Computed values

Compound  Space group  System  Functional  Remark  Result  experimental value
HFeSe2  No. 58  -  DFT-PBEsol  -  density of states within about 0.2 eV of the Fermi level 0.464 states/eV per atom; spin polarisation near the Fermi level 10.16 %; largest spin moment on one atom 0.643 μB  -
LiZn2  No. 191  -  DFT (LDA)  -  density of states within about 0.2 eV of the Fermi level 0.259 states/eV per atom; mean Fermi velocity 10.33 10⁵ m/s  -
NbWO5  I4mm  -  DFT (LDA)  -  density of states within about 0.2 eV of the Fermi level 0.270 states/eV per atom  -
BaSrRu2O6  No. 123  (001) plane strained biaxially by -1.5%  DFT (LDA)  -  density of states within about 0.2 eV of the Fermi level 0.738 states/eV per atom  -
ZrWHf2N4  No. 164  -  DFT-PBEsol  -  density of states within about 0.2 eV of the Fermi level 0.444 states/eV per atom  -
W2Pt  No. 225  same cell size and shape as W2Ni  DFT (r2SCAN)  -  density of states within about 0.2 eV of the Fermi level 0.876 states/eV per atom; mean Fermi velocity 5.617 10⁵ m/s  -
In2NAs  No. 160  +1% uniaxial deformation along [0001]  DFT-PBEsol  -  density of states within about 0.2 eV of the Fermi level 0.159 states/eV per atom; energy relative to the unstrained cell 0.781 meV/atom; uniaxial stress, positive in tension 1.201 GPa  -
VSiC2  No. 156  -  DFT-PBEsol  -  density of states within about 0.2 eV of the Fermi level 0.417 states/eV per atom  -
Ti2CuAl  No. 65  -  DFT (r2SCAN)  -  density of states within about 0.2 eV of the Fermi level 0.922 states/eV per atom; mean Fermi velocity 3.200 10⁵ m/s  -
MgCu2SiO4  No. 164  under an applied pressure of 6 GPa  DFT-PBE  doubtful  density of states within about 0.2 eV of the Fermi level 0.296 states/eV per atom  -
FeCo2Si  No. 225  -  DFT-PBE  doubtful  density of states within about 0.2 eV of the Fermi level 0.564 states/eV per atom; spin polarisation near the Fermi level -37.12 %  -
Ni5AuSn2  No. 38  under an applied pressure of 5 GPa  DFT-PBE  -  density of states within about 0.2 eV of the Fermi level 0.564 states/eV per atom  -
Ag2InN2I  I-4m2  +1.5% biaxial strain in the (001) plane  DFT-PBE  -  density of states within about 0.2 eV of the Fermi level 0.349 states/eV per atom  -
CsCl-type MgPd  Pm-3m  -  DFT (r2SCAN)  -  density of states within about 0.2 eV of the Fermi level 0.410 states/eV per atom  -
La2Co3  No. 64  (001) plane strained biaxially by -1%  DFT-PBE  -  density of states within about 0.2 eV of the Fermi level 0.941 states/eV per atom; spin polarisation near the Fermi level -27.29 %; largest spin moment on one atom 0.944 μB; energy relative to the unstrained cell 0.704 meV/atom; mean in-plane stress, positive in tension -0.574 GPa  unstrained La2Co3 (Cmce): ordered moment 0.35 μB (powder, for Co, neutron diffraction)
Ti2Ni2GeSi3  No. 6  (001) plane strained biaxially by +3%, remaining dimensions unchanged  DFT (LDA)  -  density of states within about 0.2 eV of the Fermi level 0.627 states/eV per atom; energy relative to the unstrained cell 23.48 meV/atom; mean in-plane stress, positive in tension 8.780 GPa  -